Simulation summary

compound & symmetry & method & remark & Debye temperature (Θ$_{D}$) [K] & expt. \\
\hline
galena (PbS) & - & B3LYP & - & 227 & Debye temperature = 229 K (rock salt, 300 K) \\
As1 In1 & - & HSE06 & - & 252 & Debye temperature = 247 K (zinc blende) \\
rutile SnO2 & P42/mnm & HSE06 & - & 554 & Debye temperature = 570 K \\
Eu1 P2 Zn2 & P$\bar{3}$m1 & r²SCAN0 & - & 364 & - \\
hcp Ru & P63/mmc & HSE06+D3 & - & 623 & Debye temperature = 600 K (hexagonal) \\
rocksalt NiO & - & r²SCANh & - & 638 & Debye temperature = 595 K (NaCl structure, calorimetric) \\
Au2 Ge2 La1 & I4/mmm & HSE06 & - & 235 & - \\
La2 O6 S1 & C2/c & HSE06+D3 & - & 400 & Debye temperature = 360 K (powder, calorimetric, common value for Y, La and Eu compounds, +/-50 K, heat-pulse calorimetry) \\
Eu1 Ru4 Sb12 & Im$\bar{3}$ & HSE06 & - & 287 & Debye temperature = 262 K (filled skutterudite, single crystal, calorimetric, fitted together with an Einstein mode) \\
B6 P1 & R$\bar{3}$m & r²SCAN0 & - & 1429 & Debye temperature = 1160 K (boron carbide type, from elastic constants, sound velocities) \\
Bi2 Ca1 & Cmcm & HSE06+D3 & - & 188 & Debye temperature = 157 K (orthorhombic ZrSi2 type, single crystal, calorimetric, low-temperature specific heat in 500 Oe) \\
Al1 Ge1 Nd1 & I4$_{1}$md & HSE06 & - & 367 & - \\
rocksalt LiH & - & B3LYP & - & 1158 & Debye temperature = 1083 K (300 K, from elastic constants, from ultrasonic elastic constants) \\
DyCuGe & P63mc & PBE0 & - & 334 & - \\
γ-CuI & F-43m & r²SCAN0 & - & 177 & Debye temperature = 181 K (zincblende) \\
hcp Tc & - & HSEsol & - & 475 & Debye temperature = 454 K (compiled low-temperature limit) \\
CuFeS2 & I-42d & HSEsol & - & 319 & Debye temperature = 294 K (chalcopyrite) \\
V$_{2}$CAs MAX phase & - & B3LYP & - & 642 & Debye temperature = 444 K (211 MAX phase, calorimetric) \\
B1 AgCl & - & PBE0 & - & 150 & Debye temperature = 183 K (298 K, calorimetric, fitted to room-temperature data) \\
rocksalt KF & - & r²SCAN0 & - & 337 & Debye temperature = 335 K (from measurements near half the Debye temperature) \\
A15 V$_{3}$Ga & - & PBE0 & - & 482 & Debye temperature = 310 K (calorimetric, 0 K value, argon-quenched from 1250 °C) \\
rocksalt VO & Fm$\bar{3}$m & PBE0 & - & 663 & Debye temperature = 614 K \\
tetragonal TlSe & I4/mcm & HSE06+D3 & - & 158 & Debye temperature = 180 K (tetragonal) \\
rocksalt NbC & Fm$\bar{3}$m & HSE06+D3 & - & 830 & Debye temperature = 761 K (NaCl type, calorimetric) \\
trirutile NiTa$_{2}$O$_{6}$ & - & B3LYP & - & 498 & - \\
NaCl-type KBr & - & PBE0 & - & 172 & Debye temperature = 177 K (calorimetric, low-temperature limit) \\
rutile-type CrO$_{2}$ & - & HSEsol & - & 841 & - \\
Au1 Eu1 Sb1 & P6$_{3}$/mmc & PBE0 & - & 205 & - \\
chalcopyrite ZnSnAs$_{2}$ & - & B3LYP & - & 282 & Debye temperature = 271 K (chalcopyrite) \\
EuO & Fm-3m & r²SCAN0 & - & 357 & Debye temperature = 353 K \\
Er3Al5O12 & Ia-3d & PBE0 & - & 637 & Debye temperature = 630 K \\
Ba4Cu3Ge20 & Pm-3n & r²SCAN0 & perhaps far from converged in the k-mesh & 258 & Debye temperature = 258 K (clathrate, single crystal, single-crystal X-ray diffraction) \\